First-principles data

NiCrW [Imma], -1% equibiaxial strain in (010); PET-MAD-S 1.6 (machine-learned potential); strain-induced change in total energy 2.790 meV atom⁻¹; avg. in-plane stress (+ = tension) -3.560 GPa
cubic AlK3F6, optimized from an Immm cell; HSE06; mass density 2.676 g/cc; mean nearest-neighbor separation 2.133 Å; lattice constant a 8.622 Å; min. NN distance for Al 1.813 Å
RhCoMnHf [F-43m], under uniaxial strain of +1% in the [001] direction, other dimensions fixed; rMS-RPBEl; magnetization M 1.29 μB/atom
C6Cl4S4 [P21/c], uniaxial [001] strain of +2.4%; vdW-DF-cx; orientationally averaged effective hole mass (harmonic average) 2.961 m_0
GaAlTi4 [Cmmm], in the unit cell of V4AlGa; LDA; D(E) averaged from about 0.2 eV below to about 0.2 eV above EF 1.021 states/eV per atom
Ba4NiNbO8 [Cmmm]; r²SCAN; maximum atom-resolved spin moment 0.994 μ_B
InAu5 [R32]; PBEsol; K0 153 GPa
Zn2Ir4TiHf [I-4m2], +1.6% equibiaxial strain in (001); r²SCAN; volume 15.0 Å^3/atom
In5Ga3Se7S [P3m1], +1.6% biaxial strain in the (0001) plane; GW (G0W0@PBEsol) (remark: doubtful: a single step from semilocal orbitals may not be sound here); calculated minimum direct energy gap 0.900 eV
LaCu2NaP2 [P-3m1]; r²SCAN; calculated VBM–CBM gap 0.00 eV
GaMo3Nb3Ge [R3], in the unit cell of Nb3Mo3SnGe; PBEsol; K0 181 GPa
Ba2WCuO6 [I4/mmm]; PBEsol; magnetization M 0.09 μB/atom
C7H8N4S [P21], -3% biaxial strain in the (001) plane; r²SCAN+D3(BJ); volume 9.6 Å^3/atom [measured: unstrained C7H8N4S (P21): volume = 10.49 Å³/atom (296 K, diffraction)]
CuPN2 [I-42d]; HSE06; conduction-band effective mass 0.38 m_0
PbRbCl3 [R-3c]; DD-RSH-CAM; calculated VBM–CBM gap 4.42 eV
PtCo2Fe5 [R3m], in the unit cell of Fe5Co2Ni; PBEsol; D(E) averaged from about 0.2 eV below to about 0.2 eV above EF 0.985 states/eV per atom; spin polarization P close to the Fermi level -40.86 %; maximum atom-resolved spin moment 2.621 μ_B